## Ca₂CuO₃ (calcium copper oxide) (space group Immm)
RPBE results
bulk modulus: 99 GPa

## YCu₂ intermetallic (space group Imma)
r²SCAN+D3 results
bulk modulus: 93 GPa

## Li2B4O7 (space group I41cd)
revPBE results
bulk modulus: 41 GPa

## EuPO₄ (space group P2₁/c)
r²SCAN0 results
bulk modulus: 134 GPa
expt.: bulk modulus 127 GPa (polycrystal)

## C49 ZrSi₂
vdW-DF-cx results
bulk modulus: 133 GPa

## hcp Tc (space group P63/mmc)
RPBE results
bulk modulus: 286 GPa
expt.: bulk modulus 281 GPa (hcp, polycrystal, 298 K)

## monazite NdPO₄
PBE0 results
bulk modulus: 122 GPa
expt.: bulk modulus 127 GPa (polycrystal)

## siderite (FeCO3) (space group R-3c)
BEEF-vdW, Reuss's bound, as under hydrostatic pressure results
bulk modulus: 93 GPa
expt.: bulk modulus 123.7 GPa (siderite)

## YbAgGe (ytterbium silver germanide) (space group P6̄2m)
optB88-vdW results
bulk modulus: 71 GPa

## Cd2SiO4 (space group Fddd)
rVV10 results
bulk modulus: 118 GPa
expt.: bulk modulus 119.5 GPa (thenardite structure, high-pressure structure refinement)

## dolomite (CaMg(CO₃)₂)
vdW-DF3-opt2 results
bulk modulus: 97 GPa
expt.: bulk modulus 94.9 GPa (dolomite)

## beta-AgI
revPBE results
bulk modulus: 21 GPa
expt.: bulk modulus 24 GPa (β)

## CuSiO₃·H₂O (space group R3̄)
optB88-vdW results
bulk modulus: 92 GPa

## kagome-staircase Ni₃V₂O₈
HSE06 results
bulk modulus: 141 GPa
expt.: bulk modulus 139 GPa (orthorhombic, kagome staircase, 298 K, third-order Birch-Murnaghan fit, hydrostatic data to 7.6 GPa, high-pressure powder XRD)

## InVO₄-III
r²SCAN, Reuss's bound, as under hydrostatic pressure results
bulk modulus: 81 GPa
expt.: bulk modulus 69 GPa (CrVO4-type)

## NdScO3 (space group Pnma)
rev-vdW-DF2 results
bulk modulus: 168 GPa